Computed values

Formula & Symmetry & System & Method & Remark & Work function φ [eV] & experiment \\
\hline
Co & Fm-3m & (001) surface, 14.1 Å film & DFT (PBE) & - & 4.6 & Co (fcc, Fm-3m): work function = 5 eV \\
tungsten molybdenum telluride (WMoTe4) & Pm, #6 & atomically thin sheet, layer count 2 & DFT (PBEsol) & - & 4.5 & - \\
PtGe2 (platinum digermanide) & Pnnm, #58 & (010) surface plane, slab thickness = 9.4 Å & DFT (PBE) & - & 4.6 & - \\
Zr2CSe & R-3m, #166 & (11-20) surface plane, slab thickness = 5.2 Å & DFT (PBEsol) & - & 3.8 & - \\
tungsten molybdenum silicide (WMoSi4) & Cmmm, #65 & (010) surface plane, slab thickness = 15.6 Å & BLYP & - & 4.1 & - \\
CuSe2 & Pnnm & (010) surface, 6.1 Å film & DFT (PBE) & - & 5.1 & - \\
Sc2In3AlN6 & - & (010) film, about 10 Å thick (on the ordered crystal's own axes), with Sb for the outermost N & DFT (PBEsol) & - & 4.7 & - \\
hafnium zirconium selenide (HfZrSe4) & R-3m, #166 & (11-20) surface plane, slab thickness = 9.9 Å & DFT (PBE) & - & 4.8 & - \\
Ag-Al compound AgAl & R-3m, #166 & (11-20) surface plane, slab thickness = 5.8 Å & PBE+D3(BJ) & - & 4.0 & - \\
FePd & R-3m & (10-10) surface, 3.9 Å film & DFT (PBE) & - & 4.5 & - \\
gadolinium zinc silicide (GdZnSi) & P-6m2, #187 & (11-20) surface plane, slab thickness = 10.2 Å & DFT (PBEsol) & - & 4.0 & - \\
Ni2PI & Pmn21, #31 & (100) surface plane, slab thickness = 3.5 Å & r2SCAN+rVV10 & - & 5.1 & - \\
Ta2AsP & Imm2, #44 & (010) surface plane, slab thickness = 8.6 Å & DFT (PBEsol) & - & 4.8 & - \\
rock-salt nickel oxide & - & (110) surface plane, slab thickness = 7.2 Å & optB86b-vdW & doubtful & 5.1 & NiO (Fm-3m): work function = 6.3 eV (photoemission spectroscopy) \\
Mn-Ir compound Mn3Ir & P63/mmc, #194 & (0001) surface plane, slab thickness = 6.1 Å & DFT (PBE) & doubtful & 5.0 & - \\
Co-Ni-Ru compound CoNiRu & Imm2, #44 & (010) surface plane, slab thickness = 3.5 Å & DFT-LDA & - & 5.1 & - \\
Si (silicon) & - & (001) slab, around 10 angstroms thick, outermost silicon swapped out for lead & r2SCAN meta-GGA & - & 3.8 & - \\
titanium palladium silicide (TiPdSi2) & Pmn21, #31 & (100) surface plane, slab thickness = 7.8 Å & DFT (PBEsol) & - & 4.7 & - \\
C & Fmmm & sheet, 1 layer & DFT-LDA & - & 4.5 & C (single-layer graphene, P63/mmc): work function = 4.57 eV (monolayer) \\
TiO2 (titanium dioxide) & - & (110) slab, around 8 angstroms thick, outermost oxygen swapped out for selenium & DFT (PBE) & doubtful & 4.4 & - \\
WC-type tantalum nitride & - & (11-20) surface plane, slab thickness = 4.4 Å & r2SCAN meta-GGA & - & 4.3 & TaN (phase not stated): work function = 4.3 eV (film, approximate, gate metal) \\
2H AlCu3 martensite & - & (001) surface plane, slab thickness = 13.7 Å & DFT (PBE) & - & 4.4 & - \\
FeNiB2 & P21/m & (010) surface, 4.5 Å film & DFT-LDA & doubtful & 5.4 & - \\
TiAl (titanium aluminide) & Pmmm, #47 & (110) surface plane, slab thickness = 9.5 Å & DFT (PBE) & - & 4.3 & - \\